First-principles data

TiGe₃C₄ (space group P3m1) (lattice fixed to that of TiSi₃C₄) was studied in DFT (PBE), where its computed bandgap equals 1.06 eV.
Zn₂ZrTiO₆ (space group C2/m) ((001) biaxial strain, ε = +2%) was studied in HSEsol, where its computed bandgap equals 3.78 eV.
CaCdZn₁₀ (space group P6/mmm) was studied in PET-OMAD-S (machine-learned potential), where its ΔHf equals -0.07 eV per atom.
When NbN (hexagonal epsilon-NbN, P63/mmc) is measured, the Poisson's ratio is 0.272 (ceramic, 300 K, ultrasonic interferometry), the longitudinal speed of sound is 8.77 km/s (ceramic, 300 K, ultrasonic interferometry) and the transverse speed of sound is 4.91 km/s (ceramic, 300 K, ultrasonic interferometry). When NbN (phase not stated) is measured, the Debye temperature is 309 K. NbN (space group I41md) was studied in MACE-MPA-0+D3(BJ) (machine-learned potential), where its single-crystal elastic constant C44 equals 179.4 GPa, its Poisson's ratio (Hill) equals 0.305, its aggregate compressional wave velocity VP equals 8.804 km/s, its aggregate shear-wave velocity VS equals 4.667 km/s and its θD from the mean sound velocity equals 702.8 K.
Within r²SCAN+D3(BJ)-ATM, HfZr₄O₁₀ (space group R3̄m) (pressure: 20 GPa) is found to have a harmonic mean of the directional hole effective masses of 0.709 m_e.
AgTlI₂ (space group I4/mcm) ((001) biaxial strain, ε = -0.5%) was studied in AM05, where its computed bandgap equals 1.31 eV.
In₂AlSbAs₂ (space group I4̄m2) ((001) biaxial strain, ε = -3%) was studied in DFT (PBE), where its lowest zone-center optical phonon frequency (negative if imaginary) equals 37.16 cm-1.
Within PET-OMAD-S (machine-learned potential), WMoO6 (space group Imma) is found to have an average volume per atom of 13.9 Å³ per atom.
Within DFT (PBE), GdInN₂ (space group R3̄m) ((0001) biaxial strain, ε = +3%) is found to have a net magnetization of 1.75 μB per atom.
Fe2PtNi (space group C2/m) was studied in DFT (PBEsol), where its net magnetization equals 1.63 μB per atom.
Within HSE06@PBE, SnSiO₄ (space group Cmmm) ([001] axis strained uniaxially by -1%) is found to have a computed bandgap of 3.71 eV.
CuZr (space group Cm) was studied in EAM (force field) (remark: doubtful: it relaxed to a cell whose proportions differ from the given one's by over 8%), where its average volume per atom equals 18.2 Å³ per atom.
Within r2SCAN meta-GGA, Cd₅PbTe₆ (space group C2/m) is found to have a ΔHf of -0.42 eV per atom.
SnSi2 (space group I-4m2) was studied in GFN1-xTB (tight binding), where its average volume per atom equals 25.1 Å³ per atom.
W3NbS8 (space group P-6m2) was studied in GFN1-xTB (tight binding), where its K0 equals 60 GPa.
SrBeTiPb₂ (space group P4/nmm) was studied in DFT (PBEsol) (remark: doubtful), where its net magnetization equals 0.28 μB per atom.